Calculated properties

- tetragonal In (110) on top of cubic YPtSb (110), coincidence cell 3: r2SCAN+rVV10 with HSE06 band edges (remark: this method failed a lab check: a barrier's change between two metals on one substrate) E_c − E_F at the interface 0.682 eV, E_F − E_v at the interface -0.0397 eV
- orthorhombic KAuO2 (011) with a cubic Al (111) overlayer, coincidence cell 2: r2SCAN+rVV10 (remark: this method failed a lab check: work of separation) work of separation 3.70 J/m²
- Cr4Al [I4/m]: r²SCAN exothermicity of the reaction with Mg(s) 0.00 eV per Mg atom, weight gain in the first step of magnesium uptake 0.0 %
- hexagonal Al5C3N (0001) with a monoclinic MoTe2 (001) overlayer: r2SCAN+rVV10 shortest nearest-neighbor distance across the interface 3.20 Å, interface dipole Δ 0.524 eV
- trigonal Ge2Sb2Te5 (0001)/rhombohedral MgB9N (10-11) junction: r2SCAN+rVV10 with HSE06 band edges barrier height for holes going from the film to the substrate 1.04 eV, barrier height for electrons going from the substrate to the film -0.977 eV
- P4/nmm LiOH(001) on Pm-3m CsPbF3(100): r2SCAN+rVV10 work of separation 0.476 J/m², shortest nearest-neighbor distance across the interface 1.80 Å, interface dipole Δ -0.155 eV
- orthorhombic InS [Pnnm]: r²SCAN average volume per atom 25 A^3/atom [measured: volume = 23.29 Å³/atom (diffraction)]
- orthorhombic Ni4YSi [Cmmm]: r²SCAN crystal density 7.32 g/cm^3, decomposition energy (negative if stable) -55 meV atom⁻¹, cohesive energy (E_coh) 5.15 eV per atom, electronic DOS g(E_F) 0.59 per eV per atom
- Pm-3m TbZn(110) on F-43m GaSb(110): r2SCAN+rVV10 with HSE06 band edges (remark: this method failed a lab check: a barrier's change between two metals on one substrate; 4f levels left out) E_c − E_F at the interface 0.400 eV, E_F − E_v at the interface 0.214 eV
- P6/mmm ScB2(10-11) on P3121 GeO2(10-11): r2SCAN+rVV10 with HSE06 band edges (remark: this method failed a lab check: a barrier's change between two metals on one substrate) E_c − E_F at the interface 0.256 eV, E_F − E_v at the interface 5.18 eV
- cubic AlAs (110) with a cubic V3Sb (110) overlayer: r2SCAN+rVV10 (remark: this method failed a lab check: work of separation) work of separation 3.47 J/m²
- tetragonal IrO2 (100) on top of TiO2 (110) [P42/mnm], coincidence cell 2: r2SCAN+rVV10 with HSE06 band edges (remark: this method failed a lab check: a barrier's change between two metals on one substrate) E_c − E_F at the interface 0.620 eV, E_F − E_v at the interface 2.75 eV
- Fm-3m HfO2(110) on Pm-3m SrZrO3(110): r2SCAN+rVV10 work of separation 2.14 J/m², shortest nearest-neighbor distance across the interface 1.99 Å, interface dipole Δ -0.0273 eV
- P43212 SiO2(100) on R-3m Bi2Te2Se(0001): r2SCAN+rVV10 work of separation 0.867 J/m², shortest nearest-neighbor distance across the interface 2.16 Å, interface dipole Δ 1.37 eV
- Pnma La2TiO5(100) on Fd-3m Si(110), fit 4: r2SCAN+rVV10 with HSE06 band edges barrier height for holes going from the film to the substrate -3.73 eV, barrier height for electrons going from the substrate to the film 0.245 eV
- Fm-3m InTe(100) on P-4m2 AlInP2(001) [zincblende (100)], fit 2: r2SCAN+rVV10 (remark: this method failed a lab check: work of separation) work of separation 1.07 J/m²
- GeS/SnSe2 heterobilayer: r2SCAN+rVV10 with HSE06 band edges (remark: this method failed a lab check: barrier for holes) barrier height for holes going from the bottom layer to the top layer -0.851 eV
- cubic TaIr3 (110) on top of orthorhombic Gd3NbO7 (100), coincidence cell 2: r2SCAN+rVV10 with HSE06 band edges (remark: this method failed a lab check: a barrier's change between two metals on one substrate; 4f levels left out) E_c − E_F at the interface 0.764 eV, E_F − E_v at the interface 3.50 eV
- ScO2 [C2/m]: r²SCAN modulus of elasticity in shear 95 GPa, Young's modulus E 244 GPa
- F-43m LiAlSi(110) on F-43m ZnTe(110): r2SCAN+rVV10 with HSE06 band edges barrier height for holes going from the film to the substrate 0.754 eV, barrier height for electrons going from the substrate to the film -0.817 eV
- Pnnm InS(101) on Fd-3m ZnGa2O4(111): r2SCAN+rVV10 work of separation 2.17 J/m², shortest nearest-neighbor distance across the interface 2.15 Å, interface dipole Δ 1.39 eV
- cubic GaAs (110)/tetragonal InGaP2 (100) [zincblende (110)] junction: r2SCAN+rVV10 with HSE06 band edges barrier height for holes going from the film to the substrate 0.408 eV, barrier height for electrons going from the substrate to the film -0.0672 eV [measured: the interface of GaAs with Ga0.5In0.5P: conduction band offset = 0.03 eV (Ga0.5In0.5P's edge is the higher, lattice-matched); the interface of GaAs with In0.5Ga0.5P: valence band offset = 0.29 eV (GaAs's edge is the higher)]
- orthorhombic Sr3SiO (100)/rhombohedral GaF3 (10-14) junction: r2SCAN+rVV10 with HSE06 band edges barrier height for holes going from the film to the substrate 7.82 eV, barrier height for electrons going from the substrate to the film 0.746 eV
- orthorhombic InSbS3 (001)/rhombohedral GeSb2Te4 (0001) junction: r2SCAN+rVV10 with HSE06 band edges barrier height for holes going from the film to the substrate -1.80 eV, barrier height for electrons going from the substrate to the film 0.122 eV
- tetragonal MgSb2O6 (001) with a cubic ScN (100) overlayer, coincidence cell 2: r2SCAN+rVV10 work of separation 2.50 J/m², shortest nearest-neighbor distance across the interface 2.10 Å, interface dipole Δ -2.18 eV
- cubic BeTe (111)B/monoclinic BaO2H2 (001) junction: r2SCAN+rVV10 with HSE06 band edges barrier height for holes going from the film to the substrate 3.33 eV, barrier height for electrons going from the substrate to the film -0.760 eV
- orthorhombic AlIn2P3 [Imm2]: HSE06 calculated VBM–CBM gap 2.2 eV
- trigonal MgAl2C2 (0001) with a cubic LiF (100) overlayer: r2SCAN+rVV10 work of separation 0.507 J/m², shortest nearest-neighbor distance across the interface 2.07 Å, interface dipole Δ -1.66 eV
- tetragonal GaInN2 [I-42d]: HSE06 with spin-orbit coupling where it matters, over all directions electron effective mass 0.13 mₑ
- Fm-3m BaSe(100) on Pa-3 MgSe2(100): r2SCAN+rVV10 work of separation 0.555 J/m², shortest nearest-neighbor distance across the interface 3.06 Å, interface dipole Δ -1.60 eV
- I4/mcm TlInSe2(211) on F-43m ZnTe(100): r2SCAN+rVV10 work of separation 0.477 J/m², shortest nearest-neighbor distance across the interface 2.45 Å, interface dipole Δ -0.514 eV
- orthorhombic CaTi2O4 (001) with a cubic TmMg (110) overlayer: r2SCAN+rVV10 work of separation 2.16 J/m², shortest nearest-neighbor distance across the interface 2.07 Å, contact potential difference Φ(film) − Φ(substrate) 1.06 eV